Q: What does DFT-r2SCAN give for a sheet of W₂S₃Se (ε = +1.5% along the shortest lattice translation, zero transverse strain) (remark: doubtful)?
A: The electron affinity χ is 3.66 eV.

Q: What does PET-OMat-S (machine-learned potential) give for a sheet of TiSn₂S₆ (in-plane strain: -1.5%, biaxial)?
A: The elastic strain energy is 4.498 meV atom⁻¹ and the average in-plane stress (tensile positive) is -1.310 N/m.

Q: What does DFT-PBEsol give for FePtNi₆ (No. 123) ((110)-plane biaxial strain: +0.5%)?
A: The lattice constant a is 3.552 Å, the cell length c is 7.108 Å, the ρ is 11.17 g/cc, the average nearest-neighbor distance is 2.469 Å, the shortest bond length from Ni to its first coordination sphere is 2.459 Å and the longest Ni–X distance (X = first-shell neighbor) is 2.567 Å.

Task: estimate the rev-vdW-DF2 result for RuPI (No. 187).
Answer: formation energy per atom 0.16 eV per atom

Task: estimate the DFT (LDA) result for ScGaN₂ (No. 156) ((11-20)-plane biaxial strain: +4.5%).
Answer: electron effective mass 0.21 m_e

Task: estimate the DFT-HSE06 result for a sheet of cadmium fluoride.
Answer: valence band maximum below the vacuum level 10.31 eV

Q: What does DFT (LDA) give for HfPdPb (No. 63) (at p = 10 GPa)?
A: The V/N is 17.7 A^3/atom.

Q: What does SevenNet-l3i5 (machine-learned potential) give for chalcopyrite copper gallium diselenide?
A: The wavenumber of the lowest-lying optical phonon at the Brillouin zone centre (negative if imaginary) is 59.79 1/cm.

Q: What does DFT-r2SCAN give for CaTa₂V₂O₁₁ (No. 166)?
A: The largest on-site spin moment is 0.000 μ_B.

Q: What does revPBE give for MnCoNi₆ (No. 123) (remark: doubtful: it includes the strain energy of another functional's geometry)?
A: The formation energy per atom is -0.06 eV per atom.

Q: What does DFT-PBE give for ZrTi₃O₈ (No. 21) (strained +1.2% in shear between [100] and [010]) (remark: doubtful: the cells may differ in a second way, such as a distortion that only some of them made, so their differences needn't come from the stated change)?
A: The electron effective mass is 0.70 m_e.

Q: What does PBE+U give for cubic BTO (No. 221)?
A: The V/N is 13.2 A^3/atom.
In the lab, BaTiO3 (Pm-3m) shows a volume of 13.14 Å³/atom (298 K, diffraction).

Task: estimate the DFT-PBEsol result for Ti₂TaNbW₄ (No. 10).
Answer: formation energy per atom -0.03 eV per atom

Q: What does GW (G₀W₀@PBE) give for aluminum oxide (No. 160)?
A: The computed lowest direct bandgap is 6.579 eV.
Experimentally, Al2O3 (α, R-3c) has a band gap of 8.8 eV (direct).

Q: What does DFT-r2SCAN give for In₅GaAs₆ (No. 8) ((001)-plane biaxial strain: +3.6%)?
A: The V/N is 29.0 A^3/atom.

Task: estimate the DFT-PBE result for V₆GeGa (No. 200).
Answer: net magnetic moment μ 0.21 Bohr magnetons per atom

Task: estimate the DFT-PBEsol result for K2HCl (P4/mbm) (remark: doubtful: it includes the strain energy of another functional's geometry).
Answer: formation energy per atom -1.03 eV per atom

Q: What does DFT-PBEsol give for Mg2GeHfO6 (R3)?
A: The V/N is 10.6 A^3/atom.

Q: What does DFT-PBE give for AgCu2Al (F-43m)?
A: The V/N is 14.1 A^3/atom.

Q: What does revTPSS give for WIrO₄ (No. 65) (uniaxial ε_[010] = -2.4%, ε⊥ = 0)?
A: The average DOS within approximately ±0.2 eV of the Fermi level is 0.255 states/eV per atom.

Task: estimate the MACE-MPA-0+D3(BJ) (machine-learned potential) result for Sn₂ZrTiO₆ (No. 25) (remark: without LO-TO splitting).
Answer: highest Γ-point phonon frequency 754 1/cm

Task: estimate the DFT-PBE result for rhombohedral perovskite BiAlO₃.
Answer: computed lowest direct bandgap 2.990 eV

Task: estimate the PET-OMat-S (machine-learned potential) result for Na₂MgSn (No. 194) ((0001)-plane biaxial strain: +3%) (remark: without LO-TO splitting).
Answer: highest Γ-point phonon frequency 200 1/cm

Q: What does rigid-ion Morse (force field) give for ferroelectric orthorhombic zirconium dioxide ((100)-plane biaxial strain: +2%)?
A: The elastic strain energy is 14.80 meV atom⁻¹ and the average in-plane normal stress (+ tensile, − compressive) is 10.15 GPa.

Q: What does DFT-PBE give for cubic SrNbO₃ (uniaxial strain ε = -3% along [001])?
A: The average DOS within approximately ±0.2 eV of the Fermi level is 0.228 states/eV per atom.

Q: What does DFT-PBE give for HfW₃C₄ (No. 215)?
A: The V/N is 13.6 A^3/atom.

Task: estimate the HSE06@PBE result for SnZnSSe (P-6m2).
Answer: computed lowest direct bandgap 2.268 eV

Task: estimate the PET-OMAD-S (machine-learned potential) result for SnSi₅Ge₆ (No. 8) (uniaxial ε_[100] = +2.4%, ε⊥ = 0).
Answer: elastic strain energy 5.128 meV atom⁻¹ and applied uniaxial stress (σ > 0 for tension) 3.053 GPa

Task: estimate the PET-OMat-S (machine-learned potential) result for TaCrSiC (No. 164) (at p = 15 GPa).
Answer: V/N 11.5 A^3/atom

Q: What does DFT (LDA) give for Hf₂TiSiO₈ (No. 35) (remark: doubtful: it includes the strain energy of another functional's geometry)?
A: The formation energy per atom is -3.42 eV per atom.

Task: estimate the EAM (force field) result for Ag2Al3 (P-3m1).
Answer: wavenumber of the lowest-lying optical phonon at the Brillouin zone centre (negative if imaginary) 52.78 1/cm

Task: estimate the DFT (LDA) result for cubic magnesium stannide (at p = 1 GPa).
Answer: average DOS within approximately ±0.2 eV of the Fermi level 0.068 states/eV per atom